DFT results

At the GGA-PBE level, Y2ScInN4 [C2/m] (+1% biaxial strain in the (100) plane) shows a volume of 13.7 Å³ per atom.

At the GGA-PBE level, orthorhombic TaSiCSn [Pmm2] (pressurized to 2.5 GPa) shows a volume of 16.7 Å³ per atom.

According to DFT-LDA, stannite-type Cu2ZnSnS4 has a volume of 18.9 Å³ per atom. In the lab, Cu2ZnSnS4 (I-4) shows a volume of 20.02 Å³/atom (293 K, diffraction).

According to MACE-MPA-0 (machine-learned potential), trigonal MgCdSn8Se10 [P3m1] has a volume of 32.8 Å³ per atom.

According to DFT-LDA, tetragonal CuSn3O4 [P4mm] ((100) biaxial strain, ε = +1.5%) has a volume of 15.7 Å³ per atom.

According to EAM (force field), tetragonal AlCu [P4/mmm] has a volume of 14.4 Å³ per atom. As measured, AlCu (C2/m) has a volume of 14.03 Å³/atom (diffraction).

At the r²SCAN level, monoclinic In3AlN4 [Pm] shows a volume of 14.2 Å³ per atom.

According to MACE-MPA-0 (machine-learned potential), tetragonal YScAl2O6 [I-42m] has a volume of 9.9 Å³ per atom.

At the MACE-MPA-0 (machine-learned potential) level, scheelite-type KTcO4 (pressurized to 9 GPa) shows a volume of 14.5 Å³ per atom. Experiment gives KTcO4 (I41/a) at ambient pressure a volume of 16.99 Å³/atom (diffraction).

At the PET-MAD-S 1.6 (machine-learned potential) level, HfReS2Te2 [Imm2] (-2% biaxial strain in the (001) plane) shows a volume of 24.1 Å³ per atom.

At the GGA-PBEsol level, Ga3AlN4 [Pm] shows a volume of 11.1 Å³ per atom.

According to PET-OMAD-S (machine-learned potential), Na2PtO2 [Immm] has a volume of 13.6 Å³ per atom. Experiment gives it a volume of 13.71 Å³/atom (diffraction).

At the rev-vdW-DF2 level, SnGe3Se4 [Pm] (+2% uniaxial strain along [100]) shows a volume of 24.7 Å³ per atom.

At the PBE+D3(BJ) level, NbMoS2Se2 [P3m1] shows a volume of 19.1 Å³ per atom.

According to SevenNet-0 (machine-learned potential), tetragonal MgZn5Sb4 [P-42m] has a volume of 26.5 Å³ per atom.

At the SevenNet-0 (machine-learned potential) level, tetragonal Cr2Tl [I4/mmm] ([001] axis strained uniaxially by +0.5%) shows a volume of 16.2 Å³ per atom.